Within G0W0 from r2SCAN, cubic barium calcium tungsten oxide is found to have a smallest direct energy gap from single-shot GW with r²SCAN orbitals and eigenvalues of 4.80 eV and a minimum direct gap minus fundamental gap from G0W0 on top of r2SCAN of 0.05 eV. Experimentally, Ba2CaWO6 (I4/m) has a band gap of 3.6 eV (powder, diffuse reflectance).